First-principles data

Ag3Sn2Zn3 in Pm, no. 6, (010)-plane biaxial strain: -0.5% / DFT (r2SCAN) / volume: 18.8 Å³/atom
AgCuF4 in P2_1/c, no. 14 / PBEsol+D3 (remark: doubtful: it relaxed to a cell whose proportions differ from the given one's by over 8%) / volume: 11.4 Å³/atom
O2Ti in P3_221, no. 154, (0001)-plane biaxial strain: +1.6% / DFT (r2SCAN) / volume: 20.0 Å³/atom [experiment: unstrained O2Ti (P42/mnm): volume = 10.39 Å³/atom (300 K, diffraction)]
HgTe2Zn in P-4m2, no. 115, [110] axis strained uniaxially by -2.25% / PET-OMat-S+D3(BJ) (machine-learned potential) / volume: 31.4 Å³/atom
BaTl2 in P6_3/mmc, no. 194 / MACE-MPA-0 (machine-learned potential) / volume: 35.4 Å³/atom
SSeV in P-6m2, no. 187 / PBE+D3(BJ) / volume: 17.2 Å³/atom
AlRu in P-6m2, no. 187 / SevenNet-l3i5 (machine-learned potential) / volume: 14.3 Å³/atom [experiment: AlRu (Pm-3m): volume = 13.39 Å³/atom (diffraction)]
TaNbN2 in Ama2, +1.6% biaxial strain in the (100) plane / MACE-MPA-0 (machine-learned potential) / volume: 11.2 Å³/atom
Hg5Se4Te in I-4m2, +1% uniaxial strain along [001] / Stillinger-Weber (force field) / volume: 29.3 Å³/atom
Mn2ZrTiO6 in R3, -1.5% biaxial strain in the (0001) plane / rigid-ion Morse (force field) / volume: 11.7 Å³/atom
HfZr2NbO8 in P-4m2, +1% uniaxial strain along [100] / DFT-PBEsol / volume: 10.9 Å³/atom
Ag2CuSn in P3m1, no. 156, under 8 GPa pressure / MACE-MPA-0 (machine-learned potential) / volume: 17.3 Å³/atom